Calculated properties

formula	space group	experiment	functional	bulk modulus B_0 [GPa]
AgMg2Sc2	I4/mmm	-	r2SCAN+rVV10	58
Rh3Sn2Bi	P6/mmm	-	DFT-r2SCAN	142
Y2IrO6	P21/c	-	DFT-r2SCAN	68
MnAs	Fm-3m	MnAs (P63/mmc): bulk modulus 28.8 GPa (single crystal, Reuss value from compliances measured by Dörfler and Bärner)	DFT-r2SCAN	82
Ti2HfO6	C2/m	-	r2SCAN+rVV10	183
Ir4Zr3	R-3	-	DFT-r2SCAN	208
SnAl2InAu2	P-4m2	-	DFT-r2SCAN	89
RhLa3C4	C2/m	-	r2SCAN+rVV10	102
Rb2GeBr4	Pnma	-	DFT-r2SCAN	12
Cd2GeSiAs4	I-4	-	r2SCAN+rVV10	67
Ca2BaCsSb2	P4/nmm	-	r2SCAN+rVV10	22
NiGe2	Cmcm	-	DFT-r2SCAN	91
Li2Sr4O10	P21/c	-	DFT-r2SCAN	65
Bi3PbTi3Cs	R-3m	-	r2SCAN+rVV10	40
Hf18C12Te5	P-31m	-	DFT-r2SCAN	160
NiGaGe	R-3m	-	DFT-r2SCAN	119
NiLaSi	P213	-	DFT-r2SCAN	95
Sc2ZrMoN4	P-1	-	DFT-r2SCAN	243
RhEuAsF	P4/nmm	-	DFT-r2SCAN	82
GaInMgTe4	I-4	-	r2SCAN+rVV10	30
Fe2Ba2O5	Imma	-	r2SCAN+U	113
Ni5Fe4Te4	I4/m	-	DFT-r2SCAN	62
SrY2Sc2Si2S	P4/mmm	-	DFT-r2SCAN	68
MnFeCo2	P4/mmm	-	DFT-r2SCAN	190